Simulation summary

According to SevenNet-l3i5 (machine-learned potential), Rh2Ni3 [R-3m] has an atomic volume of 12 Å³/atom.
Experimentally, YAsO4 (I41/amd) has a volume of 12.40 Å³/atom (diffraction). According to r2SCAN meta-GGA, scheelite-type YAsO4 [I41/a] has an atomic volume of 12 Å³/atom.